Calculated properties

Measurements on LaVO4 (P21/c) find a highest zone-centre phonon of 882 cm⁻¹ (single crystal, polarized Raman).
Q: What does r2SCAN give for LaVO4 [P4/nbm] (remark: without LO-TO splitting)?
A: The highest optical phonon frequency at Γ is 823 1/cm.

Q: What does r2SCAN give for KNd2NbO6 [C2/m] (remark: without LO-TO splitting)?
A: The highest optical phonon frequency at Γ is 798 1/cm.

In experiments on Y2SiO5 (C2/c), the highest zone-centre phonon is 970.5 cm⁻¹ (infrared generalized ellipsometry).
Q: What does r2SCAN give for X2-Y2SiO5 [C2/c] (remark: without LO-TO splitting)?
A: The highest optical phonon frequency at Γ is 994 1/cm.

Q: What does r2SCAN+U give for K2VO(P2O7) [P4bm] (remark: without LO-TO splitting)?
A: The highest optical phonon frequency at Γ is 1226 1/cm.

Q: What does r2SCAN give for YIr2Si2 [I4/mmm] (remark: without LO-TO splitting)?
A: The highest optical phonon frequency at Γ is 487 1/cm.

As measured, CdSe (wurtzite, P63mc) has a zone-centre TO phonon of 174.8 cm⁻¹ (single crystal, 300 K, 785 nm excitation, Raman scattering).
Task: estimate the r2SCAN result for B1 CdSe (remark: has imaginary modes; without LO-TO splitting).
Answer: highest optical phonon frequency at Γ 91 1/cm

Task: estimate the r2SCAN+rVV10 result for BaSr2Bi2 [P-3m1] (remark: without LO-TO splitting).
Answer: highest optical phonon frequency at Γ 124 1/cm

Task: estimate the r2SCAN result for Gd2Si4CN6 [P21/c] (remark: without LO-TO splitting).
Answer: highest optical phonon frequency at Γ 1019 1/cm